{"formula": "Ba2MoO5", "sg": "I4mm, no. 107", "xc": "HSE06 hybrid DFT", "mean atomic volume [A^3/atom]": 18.8}
{"formula": "YCuTe2", "sg": "P-3m1", "xc": "r2SCAN meta-GGA", "mean atomic volume [A^3/atom]": 26.1}
{"formula": "As2CsMg3NZn", "sg": "Pmm2, no. 25", "xc": "HSE06 hybrid DFT", "mean atomic volume [A^3/atom]": 22.3}
{"formula": "Nb2Te9", "sg": "C2/c", "xc": "HSE06+D3", "mean atomic volume [A^3/atom]": 32.5}
{"formula": "ordered MgSn0.5Si0.5N2", "sg": "I-4, no. 82", "case": "(001) plane strained biaxially by -4.5%", "xc": "MACE-MPA-0+D3(BJ) (machine-learned potential)", "mean atomic volume [A^3/atom]": 11.8}
{"formula": "Fe6In2SnSb", "sg": "P-6m2", "xc": "SevenNet-0 (machine-learned potential)", "mean atomic volume [A^3/atom]": 16.8}
{"formula": "Ba2Bi5Sn", "sg": "I4mm, no. 107", "xc": "DFT (PBEsol)", "mean atomic volume [A^3/atom]": 32.7}
{"formula": "Ag2SnCl6", "sg": "R-3", "case": "-3% biaxial strain in the (0001) plane", "xc": "r2SCAN+D3(BJ)", "mean atomic volume [A^3/atom]": 23.0}
{"formula": "PuSn", "sg": "Fm-3m, no. 225", "xc": "DFT (PBEsol)", "remark": "not the ground state", "mean atomic volume [A^3/atom]": 29.3}
{"formula": "Hf2Ir3Ru3Sc3Zr", "sg": "Imm2, no. 44", "case": "(010) plane strained biaxially by -2.25%", "xc": "r2SCAN meta-GGA", "mean atomic volume [A^3/atom]": 16.4}
{"formula": "Ag3F7Zn2", "sg": "I4/mmm, no. 139", "case": "under 16 GPa pressure", "xc": "PET-MAD-S 1.6 (machine-learned potential)", "mean atomic volume [A^3/atom]": 11.5}
{"formula": "Sr6SnSiO2", "sg": "P4/mmm", "xc": "r2SCAN meta-GGA", "mean atomic volume [A^3/atom]": 26.5}
{"formula": "C12H8AgN5O3", "sg": "C2, no. 5", "xc": "r2SCAN+D3(BJ)-ATM", "mean atomic volume [A^3/atom]": 10.8, "measured": "volume 11.46 Å³/atom (293 K, diffraction)"}
{"formula": "HfMnPd", "sg": "I4mm, no. 107", "xc": "r2SCAN+rVV10", "remark": "not the ground state", "mean atomic volume [A^3/atom]": 16.7}
{"formula": "ordered Ba0.75Sr0.25Mg", "sg": "P4/mmm, no. 123", "xc": "SevenNet-l3i5 (machine-learned potential)", "mean atomic volume [A^3/atom]": 40.4}
{"formula": "Mn4NbTi3", "sg": "Pmmm, no. 47", "xc": "PET-OMat-S (machine-learned potential)", "mean atomic volume [A^3/atom]": 13.6}